Computed values

Q: What does DFT (LDA) give for CsBi2F7 (Cmmm) (at 2.5 GPa)?
A: The volume is 18.1 Å³/atom.

Q: What does revTPSS give for WRu2Cu (Fm-3m)?
A: The volume is 13.7 Å³/atom.

Q: What does MACE-MPA-0 (machine-learned potential) give for HfTi2Rh3Ni2B (Amm2)?
A: The volume is 13.4 Å³/atom.

Q: What does DFT-HSE06 give for W8SiGe3 (P422)?
A: The volume is 14.9 Å³/atom.

Q: What does PET-OMat-S (machine-learned potential) give for Ca2EuLa3Zn3In3 (Imm2)?
A: The volume is 28.6 Å³/atom.

Task: estimate the BLYP result for Pb2HgSn3Se6 (C2/m).
Answer: volume 33.3 Å³/atom

Q: What does DFT-PBEsol give for CGe5Si2 (P3m1)?
A: The volume is 19.2 Å³/atom.

In the lab, BaS3 (P21212) shows a volume of 24.16 Å³/atom (diffraction).
Task: estimate the DFT-r2SCAN result for BaS3 (Aea2).
Answer: volume 28.6 Å³/atom